DFT results

formula & space group & case & method & remark & result & observed \\
\hline
CH$_4$N$_2$Se & P$\bar{4}$2$_1$m, tetragonal & - & r2SCAN+D3(BJ) & - & theoretical smallest direct gap 3.882 eV & - \\
CdPd$_2$Pt & P4/mmm, tetragonal & - & r²SCAN & - & elastic Debye temperature 238.1 K & - \\
O$_8$Sr$_2$Ti$_3$ & C2/m, monoclinic & - & r²SCAN & doubtful & electron effective mass 2.17 electron masses & - \\
ordered Cd$_{0.8}$Zn$_{0.2}$S & R3m, rhombohedral & - & GW (G0W0 from r2SCAN) & - & theoretical smallest direct gap 2.244 eV & - \\
CuS$_2$Tl & P$\bar{4}$m2, tetragonal & - & vdW-DF2 & - & formation energy -0.4 eV per atom & CuS2Tl (I-42d): formation enthalpy -98.61 kJ/mol, or -0.2555 eV/atom (298 K, EMF with liquid electrolyte) \\
strontium zinc tungstate & I4/m, tetragonal & - & GAM & - & theoretical smallest direct gap 3.167 eV & - \\
HfFeIr6 & Fm-3m & - & PBEsol & not the ground state & volume 14 Å³ per atom & - \\
Cu$_7$Sn$_3$ & C2/m, monoclinic & +3% uniaxial strain along [001], other dimensions held & HSE06 & - & theoretical band gap 0.0 eV & - \\
tetragonal CHN & I4mm, tetragonal & at 1.5 GPa & LDA & without LO-TO splitting & highest zone-center phonon 2836 cm⁻¹ & - \\
BaCuO2 & Cmmm & -0.8% uniaxial strain along [010] & r²SCAN & - & lattice constant a 5.679 Å; lattice constant b 11.48 Å; lattice constant c 3.731 Å; density 6.360 g/cm³; mean distance to the nearest neighbour 2.143 Å; shortest distance from Ba to its first shell of neighbours 2.679 Å & - \\
Mn$_3$N & P6$_3$22, hexagonal & +0.8% biaxial strain in the (10-10) plane & SevenNet-l3i5 (machine-learned potential) & - & volume 11 Å³ per atom & - \\
carbon diselenide & Cmce, orthorhombic & at 4.5 GPa & r2SCAN+rVV10 & - & volume 22 Å³ per atom & - \\